DFT results

Within DFT (PBEsol), FePt5 in Cmmm, orthorhombic is found to have an energy of formation of -0.1 eV per atom. LuFeNSe in P4/mmm was studied in OFR2 (remark: not the ground state), where its volume equals 16 Å³ per atom. La4SiSbS2 in Imma, orthorhombic was studied in DFT (PBEsol), where its energy of formation equals -1.6 eV per atom. SrCd5Bi4 in P-3m1, trigonal (+1% uniaxial strain along [11-20], other dimensions held) was studied in SevenNet-0 (machine-learned potential), where its energy relative to the unstrained cell equals 0.451 meV/atom and its uniaxial stress, positive in tension equals 0.468 GPa. Within DFT-LDA, LaB6 in Pm-3m, cubic is found to have a volume of 10 Å³ per atom. Measurements on LaB6 (Pm-3m) find a volume of 10.26 Å³/atom (diffraction). Within DFT (PBEsol), Sr4CuAg3Zn2 in Cm, monoclinic (-1% biaxial strain in the (001) plane) is found to have a volume of 25 Å³ per atom. Within DFT (PBEsol), Mn2CoPt2Ni in P4mm (remark: not the ground state) is found to have a lowest optical phonon at the zone centre (negative if imaginary) of 65.99 cm⁻¹. Within r2SCAN meta-GGA, SrRh2S6 in P-31m, trigonal is found to have an energy of formation of -0.6 eV per atom. ZrCuAl in Imma, orthorhombic (-1.5% uniaxial strain along [010]) was studied in DFT (PBEsol), where its volume equals 16 Å³ per atom. IrAlO4 in I41md, tetragonal (-1% uniaxial strain along [110]) was studied in DFT (PBEsol), where its volume equals 10 Å³ per atom. Cs2CuAuCl2Br4 in I4/mmm, tetragonal (-1% uniaxial strain along [100]) was studied in PBE0, where its calculated band gap equals 1.9 eV. Within SevenNet-l3i5 (machine-learned potential), EuCu in P63/mmc, hexagonal (remark: without LO-TO splitting) is found to have a top optical phonon of 226 cm⁻¹.